Calculated properties

| Compound | Symmetry | Theory | Result | observed |
|---|---|---|---|---|
| SrTiO₃ | R3̄ | MS-B86bl | atomic volume 13.7 Å3/atom | SrTiO3 (Pm-3m): volume = 11.85 Å³/atom (diffraction) |
| Zr₂RhHg | P4/mmm | PBEsol+SOC | density of states within about 0.2 eV of the Fermi energy 1.342 states/eV per atom | - |
| Na₂UO₄ | I4/mmm | PBEsol | minimum optical phonon frequency ω_min at the Γ point (imaginary modes negative) -46.99 cm⁻¹; ε_∞ (isotropic average) 3.861; long-wavelength index of refraction (isotropic average) 1.965; optical anisotropy Δn (n_e − n_o) -0.296 | - |
| Rb₂Li₂ThO₄ | C2/m | r²SCAN0 | atomic volume 17.0 Å3/atom | - |